First-principles data

With MACE-MPA-0 (machine-learned potential), we obtain for ZrSiC2 (space group P63mc) a volume per atom of 13.5 Å³/atom.

Calculations on Al3As2P (space group I-4m2) with GFN1-xTB (tight binding) yield a Voigt–Reuss–Hill shear modulus of 31.34 GPa, an aggregate Young's modulus Y (VRH) of 81.52 GPa, a C11 of 118.0 GPa, a C12 of 31.70 GPa, a C13 of 54.47 GPa and a C33 of 95.39 GPa.

With rev-vdW-DF2, we obtain for rhombohedral BN a lowest zone-centre optic mode frequency (negative when imaginary) of 742.3 cm-1.

With optB88-vdW, we obtain for IrNiSi2 (space group Pmm2) (-1% biaxial strain in the (001) plane) an average DOS within approximately ±0.2 eV of the Fermi level of 0.277 states/eV per atom and a Fermi velocity averaged over the Fermi surface of 5.525 10⁵ m/s.

Calculations on ordered W0.5Mo0.5Al5 (space group P312) (+0.5% uniaxial strain along [1-100]) with EAM (force field) yield an energy difference ΔE with respect to the unstrained lattice of 0.085 meV per atom and a tension-positive uniaxial stress of 0.316 GPa.

With PET-OMAD-S (machine-learned potential), we obtain for Nb2AsP (space group Imm2) (remark: without LO-TO splitting) an ω_max(Γ) of 361 cm-1.

With GW (G0W0@PBE), we obtain for As2Fe (space group Pnnm) (on the lattice of RuAs2) (remark: doubtful: the step to a band edge, which was taken from another method's bands, may not hold here) a calculated smallest valence-to-conduction band gap at the same k-point of 0.427 eV.

With PBEsol, we obtain for ReTe4Ti (space group P-6m2) (at 1.5 GPa) an average DOS within approximately ±0.2 eV of the Fermi level of 0.690 states/eV per atom.

With r²SCAN, we obtain for Hf2KLaO6 (space group P4/mmm) a volume per atom of 13.7 Å³/atom.

Measurements on AlN (F-43m) find a static permittivity of 8.07 (film, from the ellipsometric dielectric function). Calculations on AlN (space group F-43m) (-0.8% biaxial strain in the (001) plane) with PBE yield an ε(0) of 8.6.

Calculations on W2RhCo5 (space group Amm2) (+3% biaxial strain in the (100) plane, other dimensions held) with PBEsol yield an average DOS within approximately ±0.2 eV of the Fermi level of 0.668 states/eV per atom, an electron spin polarization in an energy window around EF of -25.27 %, a largest single-site spin moment (m_max) of 0.503 μB and a mean in-plane stress σ∥ (positive = tensile) of 18.12 GPa.

In the lab, unstrained Cu2O (Pn-3m) shows a volume of 12.96 Å³/atom (diffraction). Calculations on Cu2O (space group Pn-3m) (-1.2% biaxial strain in the (110) plane) with r²SCAN yield a volume per atom of 12.8 Å³/atom.

With LAK, we obtain for wurtzite MnO (space group P63mc) (spins alternating (11-20) planes) a magnetic moment of 0.00 μB per atom.

Calculations on AlMn3 (space group Fm-3m) with PBEsol (remark: not the ground state) yield a magnetic moment of 0.60 μB per atom.

Calculations on AsBIn2P2 (space group P3m1) with PBEsol yield an average DOS within approximately ±0.2 eV of the Fermi level of 0.084 states/eV per atom, a Voigt–Reuss–Hill shear modulus of 24.36 GPa, an aggregate Young's modulus Y (VRH) of 65.69 GPa, a C11 of 88.60 GPa, a C12 of 61.03 GPa and a C13 of 47.25 GPa.

Calculations on Ba2O6RuTi (space group Pmm2) with revTPSS (remark: doubtful: it includes the strain energy of another functional's geometry) yield a ΔHf of -2.45 eV per atom.

With BLYP, we obtain for Co3Ge4Ni (space group R3) (-0.8% biaxial strain in the (0001) plane) an energy difference ΔE with respect to the unstrained lattice of 0.939 meV per atom and a mean in-plane stress σ∥ (positive = tensile) of -1.313 GPa.

Calculations on C6Si5Sn (space group Pm) with PET-MAD-S 1.6 (machine-learned potential) yield a Voigt–Reuss–Hill shear modulus of 157.6 GPa and an aggregate Young's modulus Y (VRH) of 373.1 GPa.

Calculations on Rh2O3(II)-type In2O3 with revPBE+D3(BJ) (remark: doubtful: it includes the strain energy of another functional's geometry) yield a relative energy vs. the R-3c polymorph of 8.63 meV per atom.

Calculations on Ge3HfO8 (space group Immm) (+0.75% uniaxial strain along [010]) with PBEsol yield an orientationally averaged effective hole mass (harmonic average) of 1.519 mₑ, an energy difference ΔE with respect to the unstrained lattice of 0.503 meV per atom and a tension-positive uniaxial stress of 2.473 GPa.

Measurements on unstrained O3PbTi (tetragonal, P4mm) find a highest zone-centre phonon of 794 cm⁻¹ (single crystal, A1(LO3) mode, Raman). Calculations on tetragonal perovskite O3PbTi (on the lattice of BaTiO3) with PBE (remark: without LO-TO splitting) yield an ω_max(Γ) of 672 cm-1.

In experiments on Sn (diamond cubic (alpha-Sn), Fd-3m), the highest zone-centre phonon is 198 cm⁻¹ (film, 300 K, Raman spectroscopy). Calculations on alpha-Sn (space group Fd-3m) (+1.5% biaxial strain in the (001) plane) with r²SCAN (remark: without LO-TO splitting) yield an ω_max(Γ) of 185 cm-1.

With PBE, we obtain for FeMn7Ni8 (space group Fmmm) (+0.5% uniaxial strain along [100]) an average DOS within approximately ±0.4 eV of the Fermi level of 0.823 states/eV per atom, an electron spin polarization in an energy window around EF of -50.43 %, a largest single-site spin moment (m_max) of 3.463 μB, an energy difference ΔE with respect to the unstrained lattice of 0.051 meV per atom and a tension-positive uniaxial stress of 0.226 GPa.

Calculations on KAs4O6I (space group P6/mmm) with MACE-MPA-0 (machine-learned potential) yield a ΔHf of -1.45 eV per atom.

Calculations on CdHgSeTe (space group P3m1) (-1% uniaxial strain along [0001]) with PET-OMAD-S (machine-learned potential) yield an energy difference ΔE with respect to the unstrained lattice of 0.572 meV per atom and a tension-positive uniaxial stress of -0.567 GPa.

With MACE-MPA-0+D3(BJ) (machine-learned potential), we obtain for a sheet of Sb2Te3 (+1.5% biaxial strain in its plane) (remark: without LO-TO splitting) an ω_max(Γ) of 176 cm-1.

Calculations on Ni2AlAs (space group Pmc21) (+1% biaxial strain in the (100) plane) with PBEsol yield a volume per atom of 13.1 Å³/atom.

When unstrained Ru (hexagonal, P63/mmc) is measured, the band gap is 0 eV (a metal, no gap). Calculations on hcp Ru (space group P63/mmc) (+1% biaxial strain in the (0001) plane, other dimensions held) with PBEsol yield a calculated energy gap of 0.00 eV.

With PBEsol, we obtain for CuF6Hf (space group P-1) (+4.5% shear strain between [100] and [010]) a ⟨dNN⟩ of 1.970 Å, a shortest F nearest-neighbour distance of 1.934 Å and a longest F bond length in the first coordination shell of 2.079 Å.

In experiments on unstrained ClRb (Fm-3m), the band gap is 8.29 eV. Calculations on ClRb (space group Fm-3m) (on the lattice of KCl) with PBE yield a calculated smallest valence-to-conduction band gap at the same k-point of 5.547 eV.

Calculations on ThO2 (space group Fm-3m) (+5.4% shear strain between [001] and [110]) with PBEsol yield an energy difference ΔE with respect to the unstrained lattice of 10.31 meV per atom and a stress in shear of 4.263 GPa.

Calculations on BaO6SrTi2 (space group P4/mmm) (+1.5% biaxial strain in the (100) plane) with rigid-ion Morse (force field) yield a volume per atom of 12.6 Å³/atom.